Calculated properties

compound	symmetry	case	theory	calculated band gap E<sub>g</sub> [eV]	lab value
Cs<sub>2</sub>PbBr<sub>4</sub>	C2/m	+1% isotropic strain within the (010) plane	hybrid DFT (HSE06)	3.78	-
Ca<sub>4</sub>Ga<sub>6</sub>O<sub>13</sub>	I-43m	-	DFT (PBEsol)	3.17	-
Ca<sub>3</sub>Ga<sub>2</sub>O<sub>6</sub>	I4/mmm	at a pressure of 6 GPa	DFT (r2SCAN)	2.46	-
Mg<sub>2</sub>ZnO<sub>3</sub>	P4/nmm	under uniaxial strain of -1.5% in the [100] direction	hybrid DFT (HSE06)	4.07	-
BiSbSSe<sub>2</sub>	C2/m	-	r2SCAN+rVV10	0.23	-
TiNH	F-43m	-	hybrid DFT (HSE06)	1.28	-
WSTe	R3m	-1% isotropic strain within the (0001) plane	DFT (LDA)	0.22	-
fluorite calcium fluoride	-	-	hybrid DFT (HSE06)	9.45	band gap = 12.0 eV
Y<sub>3</sub>Si<sub>2</sub>	P4/mbm	-	hybrid DFT (HSE06)	0.00	-
BeHgGeSe<sub>4</sub>	I-4	-	DFT (r2SCAN)	1.24	-
KNaZn<sub>2</sub>Sb<sub>2</sub>	P-3m1	-	hybrid DFT (HSE06)	1.46	-
NbTiPtSe<sub>6</sub>	P3m1	-	HSE06+D3(BJ)	0.00	-
CdI2-type silicon disulfide	P-3m1	-	HSE06+D3(BJ)	2.22	-
NbTa<sub>2</sub>W<sub>3</sub>	P2/m	-	hybrid DFT (HSE06)	0.00	-
Ca<sub>2</sub>ZnNAs	P2<sub>1</sub>/m	-	DD-RSH-CAM	1.70	-
AsNO	I212121	-	hybrid DFT (HSE06)	3.83	-
Ag5Al	P4/mmm	at 3 GPa	hybrid DFT (HSE06)	0.00	-
NaBC	P6<sub>3</sub>/mmc	-	r2SCANh	1.99	-
KMgRhH<sub>6</sub>	F-43m	-	DFT (PBEsol)	2.86	-
AgTlGeF<sub>6</sub>	P312	-4.5% isotropic strain within the (0001) plane	DD-r2SCANH	7.67	-
NbSe<sub>4</sub>	P4/mcc	-	HSEsol	0.00	-
Cs<sub>2</sub>SrF<sub>4</sub>	I4/mmm	+1% isotropic strain within the (001) plane	PBEsol+D3(BJ)	5.87	-
CrB-type YGe	-	+1.6% isotropic strain within the (001) plane	hybrid DFT (HSE06)	0.00	unstrained YGe (Cmcm): band gap = 0 eV (metallic, no gap)
Sc3Pd2Mg	P4/mmm	-	PBEsol+SOC	0.00	-